DFT results

We ran DD-r²SCANH on Ga4AlN5 (space group R3m) and found that its computed lowest direct bandgap is 3.909 eV. In the lab, Al0.2Ga0.8N (alloy, P63mc) shows a band gap of 3.81 eV (film, photoluminescence peak).
When ZrRh2Zn (space group Fm-3m) (on the lattice of TiRh2Zn) is calculated with HSE06, the computed energy band gap is 0.0 eV.
When Be5Zn (space group F-43m) is calculated with HSE06, the computed energy band gap is 0.0 eV.
We ran GGA-PBEsol on Ir4PdAuZn6 (space group I4/mmm) and found that its K0 is 205 GPa.
When Mo3N (space group R-3c) (on the lattice of Ti3N) is calculated with GGA-PBEsol, the phonon-induced electrical resistivity parallel to the basal plane at room temperature is 49.13 uOhm cm, the ρph(300 K) along c is 33.98 uOhm cm, the total EPC strength λ is 0.818 and the 300 K electron mean free path is 2.316 nm.
When Li3PS4 (space group I-42m) (on the lattice of Li3PSe4) is calculated with r²SCAN, the static dielectric constant κ is 13.
We ran HSE06 on TiMoGe2Si2 (space group Amm2) (-2% uniaxial strain along [001]) and found that its average volume per atom is 14 Å^3/atom.
When TiZrSnSe6 (space group R3) is calculated with rVV10, the computed energy band gap is 0.0 eV.
When SrCuGe (space group P-6m2) is calculated with r²SCAN, the in-plane ρλ product is 11.28 10⁻¹⁶ Ω m².
We ran PBEsol+D3 on tetradymite-type Te2Bi2Se and found that its formation energy is -0.3 eV/atom. Measurements on it find a formation enthalpy of -112 kJ/mol, or -0.232 eV/atom.
We ran rVV10 on TeSe3O8 (space group Pm) and found that its harmonic mean of the directional hole effective masses is 2.276 m_e and its highest Γ-point phonon frequency of the simulation cell is 852.9 cm^-1.
We ran GGA-PBEsol on CoRh3Fe2Ga2 (space group Fmmm) and found that its energy of mixing ΔE_mix (reference states: Co2FeGa and Rh2FeGa, both in space group P4/mmm) is 22.35 meV/atom, its Poisson's ratio νH in the Hill approximation is 0.325, its longitudinal sound velocity vl (polycrystalline) is 5.703 km/s, its transverse wave speed cT in a polycrystalline solid is 2.904 km/s and its Debye characteristic temperature from elastic data is 414.6 K.
When BeCdZn2Te4 (space group P-4m2) is calculated with GGA-PBEsol, the C13 is 39.92 GPa, the C33 is 72.94 GPa, the C44 is 28.95 GPa, the Poisson's ratio νH in the Hill approximation is 0.301, the longitudinal sound velocity vl (polycrystalline) is 3.765 km/s and the transverse wave speed cT in a polycrystalline solid is 2.009 km/s.
When CaAg2Sn (space group Fm-3m) is calculated with HSE06, the average volume per atom is 22 Å^3/atom.
When Ag2InBS4 (space group I-4) is calculated with GW (G₀W₀@HSE06), the computed energy band gap is 2.4 eV.
When InAlSb2 (space group P3m1) is calculated with r²SCAN+rVV10, the average volume per atom is 32 Å^3/atom.
We ran GGA-PBEsol on CdHgTe2 (space group P-4m2) (1 + 1 superlattice) (remark: doubtful: two programs disagree under PBEsol) and found that its directionally averaged lattice thermal conductivity κL at room temperature is 1.845 W/(m·K), its phonon thermal conductivity perpendicular to the c-axis at room temperature is 1.900 W/(m·K) and its Tr(κL)/3 at room temperature with zero isotopic mass variance is 1.854 W/(m·K).
When BaNiSn3 (space group I4mm) is calculated with PET-OMAD-S (machine-learned potential), the lowest ω_opt(Γ) (< 0 if imaginary) is 72.92 cm^-1.
When Al3PTe2 (space group I4/mmm) is calculated with HSE06 (remark: doubtful: it relaxed to a cell whose proportions differ from the given one's by over 8%), the computed energy band gap is 0.0 eV.
We ran r²SCAN on Nb5VIn2 (space group I4/mmm) and found that its electronic density of states near the Fermi level (within about 0.2 eV) is 0.557 states/eV per atom.
We ran PBEsol+SOC on NbVB4 (space group Pmmm) (1 + 1 superlattice) and found that its electronic density of states near the Fermi level (within about 0.4 eV) is 0.418 states/eV per atom.
We ran HSE06 on ZnHgPb2O6 (space group R3) and found that its formation energy is -0.8 eV/atom.
When half-Heusler TiIrAs is calculated with HSE06, the formation energy is -1.1 eV/atom.
We ran r²SCAN on WMoGe4 (space group C2/m) and found that its total EPC strength λ is 0.129 and its 300 K electron mean free path is 19.59 nm.
When Hg2Zn3S5 (space group R3m) (+2% uniaxial strain along [11-20], other dimensions held) is calculated with Stillinger-Weber (force field), the lowest ω_opt(Γ) (< 0 if imaginary) is 29.48 cm^-1.
We ran HSE06 on Mn4FeGa (space group C2/m) and found that its computed energy band gap is 0.0 eV.
We ran r²SCAN on Na2YSbTe4 (space group P2/m) and found that its cell length a is 7.697 angstrom, its cell length b is 4.417 angstrom, its lattice parameter c is 7.915 angstrom, its density is 4.998 g/cm3, its mean NN distance is 3.128 angstrom and its angle between the a and c axes of the conventional cell is 108.7 °.
When InGa3NAs3 (space group Pm) (+3% biaxial strain in the (010) plane) is calculated with AM05, the computed energy band gap is 0.0 eV.
When SnC (space group P42/mnm) is calculated with DD-RSH-CAM, the computed lowest direct bandgap is 1.640 eV.
When ZnCd4S2Te3 (space group R3m) is calculated with GGA-PBEsol, the average volume per atom is 29 Å^3/atom.
When K2NaCuF6 (space group Fm-3m) is calculated with WC, the computed energy band gap is 1.0 eV.
When Lu2Pb2O7 (space group Fd-3m) is calculated with MACE-MPA-0 (machine-learned potential), the formation energy is -2.3 eV/atom.